Computed values

At the GGA-PBEsol level, tetragonal CsAuCl3 perovskite (#139) shows a volume per atom of 29.0 Å^3/atom. In the lab, it shows a volume of 30.49 Å³/atom (diffraction). According to SevenNet-0+D3(BJ) (machine-learned potential), rutile hafnium oxide (+2% uniaxial strain parallel to [110]) has a volume per atom of 12.7 Å^3/atom. In experiments on unstrained HfO2 (P21/c), the volume is 11.53 Å³/atom (diffraction). At the SevenNet-l3i5 (machine-learned potential) level, tetragonal PtCd2Zn (#123) (+2% uniaxial strain parallel to [001]) shows a volume per atom of 18.3 Å^3/atom. At the rigid-ion Morse (force field) level, monoclinic ordered Mg0.5Zn0.5O (#8) shows a volume per atom of 11.8 Å^3/atom.